DFT-r2SCAN predicts that Hf2Pt2AlSb (space group I-42d) has a lowest optical phonon at the zone centre (negative if imaginary) of 94.90 cm⁻¹, a mean lattice thermal conductivity at 300 K of 14.28 W/(m K), a lattice thermal conductivity across the c axis at 300 K of 14.67 W/(m K), a lattice thermal conductivity along the c axis at 300 K of 13.50 W/(m K) and a mean lattice thermal conductivity at 300 K with a single isotope of each element of 14.41 W/(m K).
DFT-r2SCAN gives Tl2Ga3P3S3 (space group Pm) a volume of 23.7 Å³ per atom.
r²SCAN+SOC gives ScGeS (space group P4/nmm) a volume of 18.2 Å³ per atom.
DFT-HSE06 gives Sr2TeH2 (space group I4/mmm) a calculated smallest direct gap of 2.663 eV.
r²SCAN+SOC predicts that Mo5Pt (space group Cmmm) (lattice fixed to that of V5Pt) has a density of states within about 0.2 eV of the Fermi level of 0.915 states/eV per atom.
DFT-HSE06 gives NiSi2 (space group P4/mmm) a density of states within about 0.2 eV of the Fermi level of 0.291 states/eV per atom and a mean Fermi velocity of 7.368 10⁵ m/s.
PET-OMAD-S (machine-learned potential) gives InSb3SeTe5 (space group R3m) (remark: doubtful: it includes the strain energy of another functional's geometry) a formation energy of -0.18 eV per atom.
DD-r²SCANH predicts that ordered Mg0.75Cd0.25Te (space group P-43m) (uniaxial ε_[111] = -1.5%, ε⊥ = 0) has a calculated band gap of 3.18 eV. In experiments on Mg0.75Cd0.25Te (alloy, F-43m), the band gap is 2.8 eV (film).
DFT-PBEsol gives NaFePb2O6 (space group R3) (remark: doubtful) an elastic constant C44 of 41.42 GPa, a Poisson's ratio (Hill average) of 0.279, a longitudinal speed of sound in a polycrystal of 4.130 km/s, a transverse speed of sound in a polycrystal of 2.288 km/s and an elastic Debye temperature of 326.8 K.
PBEsol+D3(BJ) predicts that BiSbSe2Te (space group P2_1/m) has a formation energy of -0.26 eV per atom.
DFT-r2SCAN gives Lu3Pd6Ag2Au (space group C2/m) a volume of 17.2 Å³ per atom.
DFT-PBEsol gives LiCuAl2Se4 (space group I-4) (remark: without LO-TO splitting) a highest zone-center phonon frequency of 380 cm⁻¹.